Calculated properties

tetragonal Nb3W4Mo (I4/mmm), I4/mmm order with 50% unlike pairs / LDA (remark: doubtful: it includes the strain energy of another functional's geometry) / energy relative to the P4/mmm ordering -1.923 meV per atom
CsCl-type VRu, started as P4/mmm / PBEsol / computed band gap E_g 0.00 eV; vs expt.: band gap 0 eV (CsCl type, a metal, no gap)
B4N2PAs (Cm) / MS-B86bl / orientationally averaged effective hole mass (harmonic average) 0.298 m_e
tetragonal Ir5Pd (P4/mmm), on the lattice of Pt5Pd / HSE06 / computed band gap E_g 0.00 eV
monoclinic Sr2Mg2ZnHg3Si4 (Cm), on the lattice of Sr2Mg2ZnCu3Si4 / r²SCAN / elastic-constant Debye temperature T_D 317.7 K
rhombohedral La4Tl3 (R-3) / r²SCAN / minimum optical phonon frequency ω_min at the Γ point (imaginary modes negative) -50.60 cm^-1
Mn7Ni (Pmmm), +3% biaxial strain in the (001) plane / PBEsol (remark: doubtful) / magnetic moment 0.19 μB/atom
tetragonal UPd2Si2 (I4/mmm) / LDA / DOS near E_F (about ±0.4 eV) 1.526 states/eV per atom / highest spin magnetic moment among all atomic sites 1.756 Bohr magnetons; vs expt.: ordered moment 1.9 μB (ThCr2Si2 type, for U, 8 K, elastic neutron scattering)
orthorhombic Mo3Co3Ni2 (Pmm2) / PBEsol (remark: without LO-TO splitting) / highest optical phonon frequency at Γ 326 cm^-1
orthorhombic HfS2 (Pca21) / OFR2 / cell volume per atom 19.2 Å3/atom
r-BN / r2SCAN+rVV10 / computed lowest direct bandgap 5.327 eV; vs expt.: BN (hexagonal (layered), P63/mmc): smallest direct gap 6.42 eV (film, 300 K, photocurrent excitation spectroscopy)
rhombohedral Co2Ag2Cu3 (R3m), at 3 GPa / PBEsol+DMFT / largest lasting magnetic moment of any d shell in the paramagnetic regime 1.198 Bohr magnetons / maximum short-time (τ = 0) d-shell moment 1.721 Bohr magnetons / effective mass enhancement 3.260
trigonal Au4In3Sb3 (P3m1), +1% biaxial strain in the (0001) plane / SevenNet-l3i5 (machine-learned potential) / strain energy 0.757 meV per atom / average in-plane stress (σ_xx + σ_yy)/2 (tensile > 0) 0.500 GPa
tetragonal Ni9ZnSb2 (P4/mmm) / PBEsol / elastic modulus C13 159.7 GPa / elastic modulus C33 262.3 GPa / elastic modulus C44 110.6 GPa / highest spin magnetic moment among all atomic sites 0.175 Bohr magnetons / VRH Poisson's ratio 0.309 / polycrystalline longitudinal sound velocity 5.651 km s⁻¹
tetragonal Ba2CdN2 (I4/mmm), +0.5% uniaxial strain along [110] / r²SCAN / cell parameter a 4.190 Å / cell length c 13.78 Å / D_calc 5.700 g cm⁻³ / mean nearest-neighbour distance 2.276 Å / shortest Ba nearest-neighbour distance 2.605 Å / longest Ba–X distance (X = first-shell neighbor) 2.605 Å
trigonal InYAl2N4 (P3m1), -1.5% biaxial strain in the (0001) plane / PBEsol (remark: doubtful) / static dielectric constant ε_0 11.6